Calculated properties

Ta4NbCr3C4 [Pm]; r²SCAN; volume 12 Å³ per atom
NiMn [P4/mmm]; GGA-PBEsol; volume 11 Å³ per atom [lab value: volume = 11.89 Å³/atom (diffraction)]
Ti2Ag [I4/mmm], 1.5 GPa; GGA-PBEsol; volume 16 Å³ per atom
NaCl-type tin telluride; GGA-PBEsol; volume 31 Å³ per atom [lab value: volume = 31.45 Å³/atom (diffraction)]